Simulation summary

crystal  symmetry  system  theory  V/N [Å³/atom]  observed
triclinic sodium orthosilicate  P-1  -2% [010] uniaxial strain  PET-OMat-S (machine-learned potential)  13  unstrained Na4SiO4 (P-1): volume 12.71 Å³/atom (diffraction)
monoclinic Cd1 Mg1 O3 Zn1  Cm  (001) biaxial strain, ε = +0.5%  LDA  13  -
B4N3Sb  Imm2  -  PBE+D3(BJ)  13  -
tetragonal hafnium oxide  P42/nmc  (001) biaxial strain, ε = -2%  MACE-MPA-0 (machine-learned potential)  11  unstrained HfO2 (P21/c): volume 11.53 Å³/atom (diffraction)
ε-iron monosilicide  -  (111) biaxial strain, ε = +2%  r2SCAN  11  -
orthorhombic zinc germanium nitride  Ima2  P = 5 GPa  r2SCAN  13  ZnGeN2 (Pna21) at ambient pressure: volume 11.40 Å³/atom (diffraction)
trigonal chromium(III) telluride  P-31c  (0001) biaxial strain, ε = +3%  PBEsol  24  unstrained Cr2Te3 (P-31c): volume 24.27 Å³/atom (diffraction)
alpha-quartz silica  -  -  Vashishta (force field)  13  volume 12.58 Å³/atom (diffraction)
calcite-type strontium carbonate  -  -  PBEsol  14  SrCO3 (Pnma): volume 12.76 Å³/atom (diffraction)
cubic selenium  Pm-3m  -  PBE+D3(BJ)  22  Se (P21/c): volume 30.28 Å³/atom (diffraction)
orthorhombic Cu2 Ga1 O4 Sc1  Imm2  -  PBEsol  12  -
trigonal Mn1 Se2 Zn1  P3m1  (11-20) biaxial strain, ε = -0.8%  BLYP  26  -